Calculated properties

We ran DFT-PBE on iridium monosilicide (#198) and found that its volume is 13.6 Å³ per atom. As measured, IrSi (Pnma) has a volume of 13.99 Å³/atom (diffraction). When Sn2Si3CGe4 (Imm2) (-1% biaxial strain in the (001) plane) is calculated with vdW-DF, the volume is 23.4 Å³ per atom. We ran TPSS on B3 aluminum phosphide (biaxial ε∥ = -2.4%, (110) plane) and found that its volume is 20.0 Å³ per atom. We ran DFT-PBEsol on Ti3Ca2BaO9 (#65) and found that its volume is 11.8 Å³ per atom. We ran PBEsol+D3(BJ) on gamma-copper(I) iodide (#216) and found that its volume is 25.6 Å³ per atom. In the lab, CuI (F-43m) shows a volume of 29.08 Å³/atom (diffraction). When AlBNAs (#187) is calculated with DFT (LDA), the volume is 14.8 Å³ per atom. We ran DFT-PBEsol on hcp hafnium (#194) (remark: doubtful) and found that its volume is 21.5 Å³ per atom. When Hf (P63/mmc) is measured, the volume is 22.38 Å³/atom (diffraction). When SnFe4Ti2C (#123) (biaxial ε∥ = -3.6%, (100) plane) is calculated with DFT (LDA), the volume is 10.7 Å³ per atom.